First-principles data

compound & symmetry & case & method & remark & result & experiment \\
\hline
In4P3As & Amm2, orthorhombic & -1% strain applied along the [001] axis & DFT-PBEsol & - & mean atomic volume 26 A^3/atom & - \\
Ge3C & P-4m2 & +1.2% biaxial strain in the (110) plane & DFT-PBE & - & average DOS within approximately ±0.2 eV of the Fermi level 0.078 states/eV per atom & - \\
GaAlO3 & R3c, rhombohedral & - & DFT-PBE & without LO-TO splitting & highest Γ-point phonon frequency 685 cm^-1 & - \\
MnFeTe2 & - & 2D sheet, +1% in-plane uniaxial strain perpendicular to the shortest lattice vector & PW91 & - & average DOS within approximately ±0.2 eV of the Fermi level 0.611 states/eV per atom; spin polarisation in the vicinity of the Fermi level 53.66 %; largest on-site spin moment 2.078 μ_B & - \\
In2Ga3PSb4 & R3m, rhombohedral & - & PW91 & - & mean atomic volume 31 A^3/atom & - \\
vacancy-ordered double perovskite Cs2SnCl6 & - & (110)-plane biaxial strain: -2% & DFT-PBE & - & density 3.261 g cm⁻³; mean nearest-neighbor separation 2.756 angstrom; minimum first-shell distance around Cs 3.733 angstrom; largest Cs–ligand distance in the first coordination shell 3.870 angstrom; (110) out-of-plane strain 1.674 % & - \\
CuS2 & Pnnm & - & PET-OMat-S (machine-learned potential) & doubtful: it includes the strain energy of another functional's geometry & ΔE_f -0.1 eV atom⁻¹ & - \\
CuSiP2 & I-42d, tetragonal & - & PET-OMat-S (machine-learned potential) & - & bulk modulus B 89 GPa & - \\
SnGeSb4Te8 & R-3m & +0.8% uniaxial strain along [11-20] & rVV10 & - & c 83.14 angstrom; density 6.033 g cm⁻³; mean nearest-neighbor separation 3.087 angstrom; minimum first-shell distance around Te 3.053 angstrom; largest Te–ligand distance in the first coordination shell 3.256 angstrom & - \\
P2O2S & I4/mmm & - & MACE-MPA-0 (machine-learned potential) & - & mean atomic volume 13 A^3/atom & - \\
cubic CdSe & F-43m, cubic & (111)-plane biaxial strain: -1.5% & Stillinger-Weber (force field) & - & mean atomic volume 27 A^3/atom & unstrained CdSe (P63mc): volume = 28.05 Å³/atom (diffraction) \\
In2BSb3 & Imm2, orthorhombic & - & DFT-PBE & - & ΔE_f 0.2 eV atom⁻¹ & - \\
anti-NiAs-type NbN & - & - & revPBE & doubtful: it includes the strain energy of another functional's geometry & ΔE_f -1.0 eV atom⁻¹ & NbN (phase not stated): formation enthalpy = -59 kcal/mol, or -1.28 eV/atom (298 K) \\
Cd2Bi2S4IBr & Cm & +3.6% biaxial strain in the (001) plane & DFT-PBEsol & - & hole conductivity effective mass (directional harmonic mean) 1.134 m₀; elastic strain energy 12.34 meV/atom; average of the two in-plane principal stresses (tension taken as positive) 2.119 GPa & - \\
ScGaN2 & P3m1, trigonal & - & DFT-PBE & - & density 4.490 g cm⁻³; mean nearest-neighbor separation 2.007 angstrom; unit-cell parameter a 3.390 angstrom; c 5.303 angstrom; Ga-site bond distance averaged over the first neighbor shell 1.968 angstrom & - \\
In2GaSbAs4 & I-4 & - & DFT-PBEsol & - & mean atomic volume 28 A^3/atom & - \\
K2AgVS4 & Fddd, orthorhombic & - & DFT-PBE & - & calculated energy gap 1.3 eV & - \\
InGaAl2N4 & P-4m2 & - & AM05 & - & mean atomic volume 12 A^3/atom & - \\
CuIn4GaS8 & F-43m, cubic & (111)-plane biaxial strain: -2% & PET-OMAD-S (machine-learned potential) & - & mean atomic volume 20 A^3/atom & - \\
Sn3Pb3Si2 & P3m1, trigonal & - & DFT (LDA) & - & mean atomic volume 31 A^3/atom & - \\
CaZnCl4 & - & 2D sheet, in the CaCdCl4 lattice & DFT-PBE & - & VBM depth below vacuum 7.8 eV & - \\
AgGaTe2 & I4/mcm & - & DFT-PBEsol & - & ΔE_f 0.0 eV atom⁻¹ & AgGaTe2 (I-42d): formation enthalpy = -119.6 kJ/mol, or -0.3099 eV/atom (298 K, EMF) \\
AgBi2 & P6/mmm & - & DFT-PBE & doubtful: the cell is unstable against strain in DFT & elastic stiffness constant C11 46.96 GPa; elastic stiffness constant C12 84.52 GPa; elastic stiffness constant C13 19.21 GPa; elastic stiffness constant C33 112.8 GPa; elastic stiffness constant C44 -5.42 GPa & - \\
In2GaPAs2 & P3m1, trigonal & +3% strain applied along the [0001] axis & DFT-PBEsol & - & elastic strain energy 7.416 meV/atom; axial stress under uniaxial loading (tensile positive) 3.159 GPa & - \\
Cu2CdTiTe4 & I-42m, tetragonal & - & PET-OMat-S (machine-learned potential) & - & elastic stiffness constant C44 14.83 GPa; VRH Poisson's ratio 0.381; polycrystalline P-wave velocity 3.362 km/s; speed of sound (shear waves, polycrystal) 1.472 km/s; θ_D from elastic constants 160.1 K & - \\
rock-salt ZnS & - & - & DFT-PBEsol & - & average DOS within approximately ±0.2 eV of the Fermi level 0.245 states/eV per atom; Fermi velocity averaged over the Fermi surface 3.658 10⁵ m/s; relative total energy (P63mc phase taken as zero) 270.6 meV/atom & - \\
CaHfAg2Sn4 & P4/mmm, tetragonal & - & PET-OMAD-S (machine-learned potential) & - & mean atomic volume 22 A^3/atom & - \\
rhombohedral In2O3 & - & (0001)-plane biaxial strain: -1% & DFT-PBE & - & (0001) out-of-plane strain 1.027 % & - \\
K3LiO2 & Pn-3m, cubic & - & MACE-MPA-0 (machine-learned potential) & - & elastic stiffness constant C11 69.92 GPa; elastic stiffness constant C12 6.70 GPa; elastic stiffness constant C44 -156.2 GPa & - \\
CuInC2O6 & R-3, rhombohedral & P = 4.5 GPa & DFT-PBEsol & - & unit-cell parameter a 4.756 angstrom; c 15.16 angstrom; density 5.008 g cm⁻³; mean nearest-neighbor separation 1.467 angstrom; minimum first-shell distance around C 1.295 angstrom; largest C–ligand distance in the first coordination shell 1.295 angstrom & - \\
Sr2ZrTiO6 & Fm-3m, cubic & - & DFT-PBE & - & electron effective mass m* 0.62 m₀ & - \\
SnSi4C2Ge3 & Cm, monoclinic & -1% strain applied along the [001] axis & DFT-PBEsol & - & largest Si–ligand distance in the first coordination shell 2.072 angstrom; mean lateral strain ε_lat 0.176 % & - \\